r²SCAN gives CdSc2HfO6 [R3] a volume per atom of 12.3 Å³ per atom.

Experiment gives KAg2SbS4 (I-42m) a volume of 25.01 Å³/atom (diffraction). r2SCAN+rVV10 gives KAg2SbS4 [I-42m] a volume per atom of 24.6 Å³ per atom.

r²SCAN gives Fe2Co2H [I4/mmm] a volume per atom of 9.7 Å³ per atom.

r²SCAN predicts that Th2MnAl4 [Cmcm] has a volume per atom of 22.3 Å³ per atom.

HSE gives TlAuI2 [Pnnm] a volume per atom of 46.0 Å³ per atom.

r²SCAN predicts that Rb2Li3MnS4 [Ibam] has a volume per atom of 22.4 Å³ per atom.

Experimentally, Fe2MnSi (Fm-3m) has a volume of 10.92 Å³/atom (diffraction). r²SCAN gives Heusler Fe2MnSi a volume per atom of 10.8 Å³ per atom.

Experimentally, MoS2 (R3m) has a volume of 17.73 Å³/atom (diffraction). r2SCAN+D4 predicts that 1T'''-moly disulfide has a volume per atom of 18.5 Å³ per atom.

As measured, Ti3Sb (Pm-3n) has a volume of 17.76 Å³/atom (diffraction). r²SCAN predicts that Ti3Sb [P6_3/mmc] has a volume per atom of 17.7 Å³ per atom.

r2SCAN+U+rVV10 gives Ag2MoCl6 [R-3] a volume per atom of 22.9 Å³ per atom.

r²SCAN gives NaCu2TiO4 [I-42m] a volume per atom of 11.4 Å³ per atom.

r2SCAN+rVV10 gives NaC4PO3 [Aem2] a volume per atom of 11.9 Å³ per atom.

r²SCAN gives EuGaBO4 [P63] a volume per atom of 12.0 Å³ per atom.

r²SCAN gives DyMo2Al4 [I4/mmm] a volume per atom of 17.1 Å³ per atom.

r²SCAN predicts that Fe2Ge [Pbcm] has a volume per atom of 12.1 Å³ per atom.

Measurements on Zr3Al4C6 (R3m) find a volume of 11.97 Å³/atom (diffraction). GGA-PBE predicts that Zr3Al4C6 [R-3m] has a volume per atom of 12.3 Å³ per atom.

r²SCAN predicts that SrBe9O10 [R3] has a volume per atom of 8.6 Å³ per atom.

As measured, CoO (Fm-3m) has a volume of 9.65 Å³/atom (diffraction). HSE06+D3 predicts that cobaltous oxide (CoO) [P6_3/mmc] has a volume per atom of 9.4 Å³ per atom.

Measurements on LiBr (Fm-3m) find a volume of 20.81 Å³/atom (diffraction). r2SCANh predicts that lithium bromide (LiBr) [F-43m] has a volume per atom of 25.0 Å³ per atom.

r2SCAN+rVV10 predicts that PaNTe [Pmmn] has a volume per atom of 26.1 Å³ per atom.

Experimentally, Nb4CoP (P4/mcc) has a volume of 15.58 Å³/atom (diffraction). r²SCAN predicts that Nb4CoP [P4/mcc] has a volume per atom of 15.6 Å³ per atom.

GGA-PBE predicts that Cr3B [I-4] has a volume per atom of 10.0 Å³ per atom.

r2SCAN+rVV10 gives Ra3PtI4 [P6_3/m] a volume per atom of 41.6 Å³ per atom.

GGA-PBE gives Zr2ZnGa7 [P4mm] (non-spin-polarized) a volume per atom of 18.0 Å³ per atom.

r2SCAN+rVV10 predicts that Sr2Bi5O8Cl3 [P4/mmm] has a volume per atom of 18.4 Å³ per atom.

r²SCAN predicts that NiPdGe [P4/nmm] has a volume per atom of 13.5 Å³ per atom.

r²SCAN predicts that Li2ThRe2O7 [I4/mmm] has a volume per atom of 11.8 Å³ per atom.

GGA-PBE predicts that Fe3B [I-42m] has a volume per atom of 9.6 Å³ per atom.

GGA-PBE gives KMg2NiH8 [P-3m1] a volume per atom of 11.3 Å³ per atom.

r²SCAN gives BaLaNbVO6 [C2/m] a volume per atom of 13.1 Å³ per atom.

GGA-PBE gives DyIr2B2 [Fddd] a volume per atom of 14.7 Å³ per atom.

r²SCAN gives lithium orthothiostannate (Li4SnS4) [I4_1] a volume per atom of 22.2 Å³ per atom.